Calculations on NaTh2S3 (R-3m) with DFT-r2SCAN yield a volume of 24.0 Å³/atom.

With HSEsol, we obtain for Mg16Sn8Ge8AsN31 (P1, triclinic) a volume of 12.8 Å³/atom.

Calculations on TiVTe2 (P-3m1) with r²SCAN+rVV10 yield a volume of 23.0 Å³/atom.

Calculations on ZnSbO3F (Cm, monoclinic) with r²SCAN+rVV10 yield a volume of 11.3 Å³/atom.

Calculations on LiCd5InS7 (Pm) with HSE06+D3 yield a volume of 23.4 Å³/atom.

Calculations on Sc3MgCu4 (Im-3m, cubic) with DFT-r2SCAN yield a volume of 16.6 Å³/atom.

With DFT-r2SCAN, we obtain for Tl2GeO3 (Aem2, orthorhombic) a volume of 18.9 Å³/atom.

With DFT-r2SCAN, we obtain for MoOsIr3 (C2/m) (no spin) a volume of 14.3 Å³/atom.

With DFT-PBEsol, we obtain for NaGaSi2Te6 (I4/mcm, tetragonal) a volume of 32.2 Å³/atom.

Calculations on Ce2Y (P6/mmm, hexagonal) with DFT-r2SCAN yield a volume of 31.6 Å³/atom.

With r²SCAN+rVV10, we obtain for Ir4Si3As2Te3 (C2, monoclinic) a volume of 18.9 Å³/atom.

With DFT-r2SCAN, we obtain for Pd5Pb (P-3m1) a volume of 16.2 Å³/atom.

With r²SCAN+rVV10, we obtain for Ta3W2Sn (P4/nmm, tetragonal) a volume of 17.9 Å³/atom.

With r²SCAN+rVV10, we obtain for Ba11Bi4Te5 (Cc, monoclinic) a volume of 43.0 Å³/atom.

With HSEsol, we obtain for Cu16Zn8Sn7GeTe7Se24S (Cm) a volume of 23.6 Å³/atom.

With r²SCAN+rVV10, we obtain for As2TeSe2 (C2/m) a volume of 26.1 Å³/atom.

Calculations on Ni7CuGe2Si2 (Pm, monoclinic) with DFT-r2SCAN yield a volume of 11.2 Å³/atom.

Calculations on Sc(SH)S (R3m) with DFT-r2SCAN yield a volume of 19.8 Å³/atom.

With r²SCAN+rVV10, we obtain for Cs6C32Te9 (Pmm2, orthorhombic) a volume of 21.1 Å³/atom.

With DFT-r2SCAN, we obtain for ScNiB3 (P-6m2, hexagonal) a volume of 9.3 Å³/atom.

Calculations on ScGa3O6 (Pna21) with DFT-r2SCAN yield a volume of 10.8 Å³/atom.

Calculations on RbScF4 (Ima2, orthorhombic) with DFT-r2SCAN yield a volume of 18.1 Å³/atom.

Calculations on Fe2(SeO3)2(SeO4) (P-1, triclinic) with r²SCAN+U yield a volume of 14.0 Å³/atom.

With DFT-r2SCAN, we obtain for Al7Ta16NbO48 (Fmm2, orthorhombic) a volume of 10.8 Å³/atom.

With r²SCAN+rVV10, we obtain for La2Th (P6/mmm) a volume of 33.9 Å³/atom.

Calculations on PbY8Ta3O21 (C2, monoclinic) with r²SCANh yield a volume of 13.3 Å³/atom.

Calculations on Hf2Pd4Pt9 (Cmmm, orthorhombic) with DFT-r2SCAN yield a volume of 15.6 Å³/atom.

Calculations on YbCoGe2 (Cmcm, orthorhombic) with DFT-r2SCAN yield a volume of 17.5 Å³/atom.

With DFT-r2SCAN, we obtain for K2Na (P4_2/mnm, tetragonal) a volume of 61.8 Å³/atom.

With DFT-r2SCAN, we obtain for Dy2Pt2O7 (P21) a volume of 12.1 Å³/atom.

With r²SCAN+rVV10, we obtain for Ba2ZnSe3 (Pnma, orthorhombic) a volume of 29.5 Å³/atom.

When MoS2 (R3m) is measured, the volume is 17.73 Å³/atom (diffraction). Calculations on molybdenum(IV) sulfide (MoS2) (P-6m2, hexagonal) with r²SCAN+rVV10 yield a volume of 19.8 Å³/atom.